Formula; Space group; System; experiment; Method; Volume [Å³/atom]
Zn4SnGeSi2N8; P1; -2% biaxial strain in the (001) plane; -; PET-OMat-S (machine-learned potential); 11.4
FePt2Co; P4/mmm; -; -; DFT (PBEsol); 13.2
rock-salt VC; -; -; volume = 9.14 Å³/atom (diffraction); DFT (PBEsol); 8.7
InAlN2; P-6m2; 4 GPa; -; DFT (PBE); 12.7
AgCu2Al; R3m; 6 GPa; -; DFT (PBEsol); 12.9
KPb2SbF2; P-6m2; 2 GPa; -; DFT (PBEsol); 23.2
Mo2Pt; R32; -; -; MACE-MPA-0 (machine-learned potential); 15.3
SiGeP2O; P2_1; biaxially strained by +1% in the (010) plane; -; DFT (PBEsol); 18.9
GaSb; I4mm; 1.5 GPa; -; optB88-vdW; 26.3
AuAlZr2O6; Pmm2; 5 GPa; -; DFT (PBE); 13.1
Ca3P2; P-3m1; uniaxially strained by -1% along [11-20]; -; DFT (LDA); 24.2
B1 BaTe; -; -; volume = 42.62 Å³/atom (diffraction); PW91; 44.0
Ge3Si11; Imm2; -; -; r2SCAN+rVV10; 20.6
TiFe3O6; R3; biaxially strained by +1% in the (0001) plane; -; DFT (LDA); 9.6
YGa2AlN4; Pm; uniaxially strained by -1.6% along [100]; -; PET-OMat-S (machine-learned potential); 12.9
Ga3SbBi2; P3m1; -; -; DFT (PBE); 32.7
IrHf2NbO8; Cmm2; uniaxially strained by +1.2% along [100]; -; DFT (LDA); 11.7
bromargyrite (AgBr); -; 1 GPa; AgBr (Fm-3m) at ambient pressure: volume = 24.04 Å³/atom (diffraction); SevenNet-l3i5 (machine-learned potential); 24.5
MgCd2Te3; I-4m2; -; -; DFT (PBE); 35.6
Sn2SeTe; Pmn2_1; -; -; r2SCAN+rVV10; 29.9
InAl2BN4; Pm; -; -; PET-OMat-S (machine-learned potential); 10.7
Zr3N2O3; Cmc21; +1.5% biaxial strain in the (001) plane; -; DFT (PBEsol); 14.4
GaP; R-3m; biaxially strained by -0.75% in the (0001) plane; unstrained GaP (F-43m): volume = 20.24 Å³/atom (diffraction); DFT (r2SCAN); 20.4
Ge-II; -; -; Ge (Fd-3m): volume = 22.64 Å³/atom (298 K, diffraction); DFT (PBE); 19.2